Computed values

Q: What does HSE06 give for Al5AsSb4 (R3m) (remark: without LO-TO splitting)?
A: The highest zone-center phonon is 363 cm-1.

Q: What does PBEsol give for Y6BiO12 (R-3) (remark: without LO-TO splitting)?
A: The highest zone-center phonon is 613 cm-1.

Q: What does HSE06 give for Co2BaF6 (P-31m, trigonal) (+2.4% uniaxial strain along [11-20]) (remark: without LO-TO splitting)?
A: The highest zone-center phonon is 438 cm-1.

Q: What does MACE-MPA-0 (machine-learned potential) give for CsKAgSb (P21/m) (remark: without LO-TO splitting)?
A: The highest zone-center phonon is 189 cm-1.

Task: estimate the GFN1-xTB (tight binding) result for GaN (+4.5% shear strain between [1-100] and [11-20]) (remark: without LO-TO splitting).
Answer: highest zone-center phonon 461 cm-1
In experiments on unstrained GaN (P63mc), the highest zone-centre phonon is 692 cm⁻¹ (300 K, inelastic x-ray scattering).

Task: estimate the PBEsol result for In7P2As2Sb3 (R3m, rhombohedral) (+2.4% uniaxial strain along [0001], other dimensions held) (remark: without LO-TO splitting).
Answer: highest zone-center phonon 285 cm-1

Task: estimate the r2SCAN+D3(BJ) result for Cd2Al2Se3Te2 (P-3m1) (remark: without LO-TO splitting).
Answer: highest zone-center phonon 462 cm-1

Q: What does MACE-MPA-0+D3(BJ) (machine-learned potential) give for Ga4MgO7 (C2/c, monoclinic) (remark: without LO-TO splitting)?
A: The highest zone-center phonon is 740 cm-1.

Q: What does PET-OMat-S (machine-learned potential) give for AuBa2 (P-3m1, trigonal) (+4.5% shear strain between [11-20] and [0001]) (remark: without LO-TO splitting)?
A: The highest zone-center phonon is 104 cm-1.

Task: estimate the PET-OMAD-S (machine-learned potential) result for Ca2Zn2SiAs (P-6m2) (remark: without LO-TO splitting).
Answer: highest zone-center phonon 329 cm-1

Task: estimate the PBEsol result for CuPd2Nb (P4/mmm, tetragonal) (remark: without LO-TO splitting).
Answer: highest zone-center phonon 206 cm-1

Q: What does PET-OMat-S (machine-learned potential) give for ZnCoV4 (P4/mmm, tetragonal) (remark: without LO-TO splitting)?
A: The highest zone-center phonon is 272 cm-1.

Task: estimate the PBEsol result for Cd2MgTe3 (P-3m1, trigonal) (remark: without LO-TO splitting).
Answer: highest zone-center phonon 211 cm-1

Task: estimate the PBEsol result for CuPd2Zn (Fm-3m, cubic) (+0.8% biaxial strain in the (110) plane) (remark: without LO-TO splitting).
Answer: highest zone-center phonon 221 cm-1

Task: estimate the PBEsol result for TaZrSi2 (P21/m, monoclinic) (remark: without LO-TO splitting).
Answer: highest zone-center phonon 432 cm-1

Task: estimate the PBEsol result for TiAl3-type Pt3V (remark: without LO-TO splitting).
Answer: highest zone-center phonon 182 cm-1